Simulation summary

Calculations on monoclinic Ti2Si3C5 (Cm) with DFT-PBE yield a calculated width of the largest electronic gap close to EF of 1.222 eV and a calculated HOMO-LUMO energy gap ΔEHL of 1.222 eV.
Calculations on tetragonal K2RbCl3 (I4/mmm) with DFT-PBEsol yield a calculated lowest direct bandgap of 4.994 eV.
With DFT (r2SCAN), we obtain for the (11-20) trigonal Ti2ZrCN2 surface (P3m1) (9.3 Å film) an E_vac − EF of 3.06 eV.
With DFT (r2SCAN), we obtain for a neutral Y-on-Sc antisite (site 1 of 3) in YSc5N6 (P2/m) (24-atom cell) a mean radial shift ⟨Δr⟩ of the defect's first neighbours (negative if inward) of 0.058 Å and a maximum host-atom displacement of 0.061 Å.
Calculations on Sb substituting for Te in MoSeTe (P-6m2) (1 in 8) with r2SCAN+rVV10 (remark: doubtful: it includes the strain energy of another functional's geometry) yield a substitution energy of 1.15 eV.
Calculations on a N-on-O substitution (next to 2 Nb) in orthorhombic K2SbNbO6 (Amm2) (8.33% N) with DFT-PBEsol yield a net spin magnetic moment per cell of 1 μB.
Calculations on an Au-on-Ag substitution in tetragonal LaAgPbSb (P4/nmm) (1 in 8) with WC (remark: doubtful: it includes the strain energy of another functional's geometry) yield a substitution energy of -0.40 eV.
Calculations on the (11-20) hexagonal RuIr surface (P-6m2) (8.1 Å film) with DFT (LDA) (remark: doubtful: it includes the strain energy of another functional's geometry) yield an E_surf of 3.89 J m⁻².
With PET-OMat-S (machine-learned potential), we obtain for rhombohedral ordered AlP0.2As0.8 (R3m) a bulk modulus B0 of 70 GPa.
Calculations on tetragonal Fe2CoNi (P4/mmm) with DFT-PBE yield a DOS within ~0.2 eV of EF of 1.130 states/eV per atom, an electron spin polarization in an energy window around EF of -74.99 % and a largest on-site spin moment of 2.656 μB.
Calculations on CoCu2 (C2/m) with DFT (r2SCAN) yield a DOS within ~0.2 eV of EF of 0.613 states/eV per atom, an electron spin polarization in an energy window around EF of -52.64 % and a largest on-site spin moment of 1.835 μB.
Calculations on a sheet of rhombohedral SnBiSbTe4 (R3m) (2 layers) with rev-vdW-DF2 (remark: doubtful) yield a valence band maximum below the vacuum level of 4.97 eV.
With DFT (r2SCAN), we obtain for the (110) tetragonal ThSi2 surface (I41/amd) (4.3 Å film) an E_surf of 1.09 J m⁻².
With PET-OMat-S (machine-learned potential), we obtain for AuIn2 (Fm-3m) a formation energy from the elements of -0.26 eV/atom. In the lab, it shows a formation enthalpy of -18 kcal/mol (298.15 K).
Calculations on ferroelectric LiTaO3 (R3c) with BLYP (remark: doubtful: it includes the strain energy of another functional's geometry) yield a formation energy from the elements of -2.85 eV/atom. Measurements on it find a formation enthalpy of -1416 kJ/mol (rhombohedral, powder, 298 K, oxide melt solution calorimetry with thermochemical cycle).
With DFT (LDA), we obtain for a sheet of InGaS2 (R3m) (3 layers) (remark: doubtful) an electron affinity χ of 5.44 eV.
With revPBE, we obtain for the (11-20) rhombohedral ordered Mg0.5Hg0.5S surface (R3m) (6.2 Å film) a valence band maximum below the vacuum level of 5.81 eV.
With DFT-PBEsol, we obtain for a Ga-on-Ti substitution in tetragonal Sr2HfTiO6 (I4/m) (1 in 4) a substitution energy of 5.94 eV.
With DFT (r2SCAN), we obtain for a Ni-on-Rh substitution (9-fold site) in hexagonal Rh2Al5 (P63/mmc) (1 in 8) a DOS within ~0.4 eV of EF of 0.184 states/eV per atom.
With RPBE, we obtain for the (001) B20 RuSi surface (7.1 Å film) an E_vac − EF of 4.71 eV.
Calculations on the (100) orthorhombic ordered Ga0.2Al0.8Sb surface (Imm2) (8.7 Å film) with hybrid DFT (HSE06) yield an electron affinity χ of 3.88 eV.
With DFT-PBE, we obtain for trigonal MgCdSTe (P3m1) a lattice parameter a of 4.393 Å, a lattice parameter c of 7.134 Å, a density of 4.128 g/cm³, an average nearest-neighbor distance of 2.576 Å and a mean interatomic distance between tellurium and its 4 nearest neighbouring atoms of 2.780 Å.
Calculations on the (100) orthorhombic ZrGe2SiO8 surface (Cmmm) (9.3 Å film) with DFT-PBEsol yield an electron affinity χ of 5.97 eV.
With AM05, we obtain for neutral Te on the Mo site in trigonal MoSTe (P-3m1) (under +3% of biaxial strain in the (0001) plane (on the ordered crystal's own axes), 24-atom cell, from the pure elements) (remark: doubtful: it includes the strain energy of another functional's geometry) a formation enthalpy of 4.03 eV.